Simulation summary

r²SCAN+SOC predicts that Y$_{4}$AsP$_{2}$Se [P2/m] has a volume per atom of 23.6 Å3/atom.
DFT (PBEsol) gives MnFe$_{5}$Pt$_{2}$ [I4/mmm] a volume per atom of 12.6 Å3/atom.
DFT (PBEsol) gives CoIrSi4 [P4/mmm] a volume per atom of 13.8 Å3/atom.
HSE06+D3(BJ) predicts that Bi$_{2}$SbGaS$_{6}$ [R3m] (at p = 6 GPa) has a volume per atom of 20.4 Å3/atom.
DFT (PBEsol) gives VPt$_{3}$ [Pmmn] a volume per atom of 14.4 Å3/atom. In the lab, VPt3 (Pm-3m) shows a volume of 14.59 Å³/atom (diffraction).
PET-OMAD-S (machine-learned potential) gives Bi$_{2}$AlS$_{4}$Cl [C2/m] a volume per atom of 22.1 Å3/atom.
DFT (r2SCAN) gives LaGeBi2 [P4/mmm] a volume per atom of 28.4 Å3/atom.
hybrid DFT (HSE06) gives VMo$_{3}$Au$_{2}$ [P1] a volume per atom of 15.7 Å3/atom.
PET-OMat-S (machine-learned potential) gives CoIn6 [P4/mmm] a volume per atom of 24.0 Å3/atom.
r²SCAN+D3(BJ) gives Ne [Fm$\bar{3}$m] (remark: doubtful: two programs disagree under rVV10) a volume per atom of 17.3 Å3/atom.
DFT (r2SCAN) gives Mo$_{2}$NiAs [P2$_{1}$/m] a volume per atom of 14.1 Å3/atom.
DFT (r2SCAN) gives PtCoCu2Al6 [P3m1] a volume per atom of 14.6 Å3/atom.
DFT (PBEsol) gives AuHgGa$_{2}$ [Cmcm] a volume per atom of 19.1 Å3/atom.
DFT (r2SCAN) gives CoRh3Bi4P4 [P1] (-1% biaxial strain in the (100) plane) a volume per atom of 18.9 Å3/atom.
EAM (force field) predicts that TaTiCo$_{2}$ [Pmmm] (P4/mmm ordering) has a volume per atom of 14.1 Å3/atom.
DFT (PBEsol) gives 1T-PdSe$_{2}$ [P$\bar{3}$m1] a volume per atom of 19.2 Å3/atom. When PdSe2 (Pbca) is measured, the volume is 21.20 Å³/atom (diffraction).